* cubic Li₃PSe₄ [#215]: HSE06 formation energy -0.90 eV per atom
* GeSbSe3 [R-3], +0.5% uniaxial strain along [1-100]: rVV10 volume 27.7 Å³ per atom
* monoclinic CrCo₃Ni [#8]: r2SCAN (remark: doubtful) mean distance from Co to its 12 nearest neighbours 2.499 Å, mean distance from Ni to its 12 nearest neighbours 2.501 Å
* Lu3ScZn2In2 [I4mm]: PET-OMAD-S (machine-learned potential) transverse speed of sound in a polycrystal 1.801 km/s, elastic Debye temperature 215.7 K
* trigonal TaO₂ [#164]: r2SCAN+D3(BJ) density of states within about 0.2 eV of the Fermi level 0.704 states/eV per atom, mean Fermi velocity 3.099 10⁵ m/s
* tetragonal Mg₂Ni [#140]: TPSS volume 16.9 Å³ per atom [measured: Mg2Ni (P6222): volume = 17.17 Å³/atom (diffraction)]
* cubic TiC: MS-PBEl density of states within about 0.4 eV of the Fermi level 0.142 states/eV per atom
* rhombohedral RaPdCl₆ [#166]: PBEsol lowest optical phonon at the zone centre (negative if imaginary) -43.78 cm⁻¹
* orthorhombic La₂NiPd₃As₄ [#21]: MS-PBEl (remark: doubtful: it includes the strain energy of another functional's geometry) formation energy -0.94 eV per atom
* BaGe2 [P-3m1], on the lattice of BaSi2: HSE06 calculated band gap 0.00 eV [measured: unstrained BaGe2 (orthorhombic, Pnma): band gap = 1.0 eV]
* monoclinic K₂LiF₃ [#15]: PBEsol bulk modulus 31 GPa
* trigonal SrCa₂O₃ [#164]: LDA volume 14.1 Å³ per atom
* monoclinic In₂B₃As₄Sb [#8]: LDA calculated band gap 0.00 eV
* berndtite (SnS₂) [#164]: r2SCAN+D3(BJ) (remark: doubtful: two programs disagree under rVV10) mean lattice thermal conductivity at 300 K 11.67 W/(m K), lattice thermal conductivity along the c axis at 300 K 2.237 W/(m K), mean lattice thermal conductivity at 300 K with a single isotope of each element 11.92 W/(m K) [measured: SnS2 (P-3m1): thermal conductivity = 3.45 W/(m K) (nanostructure, 16 nm, in the basal plane, 295 K, microfabricated thermoelectric measurement platform)]
* monoclinic Al₄Se₃Po₂ [#12]: HSE12s density of states within about 0.2 eV of the Fermi level 0.242 states/eV per atom
* cubic BaSrZrPdO₆ [#216]: MACE-MPA-0+D3(BJ) (machine-learned potential) volume 13.7 Å³ per atom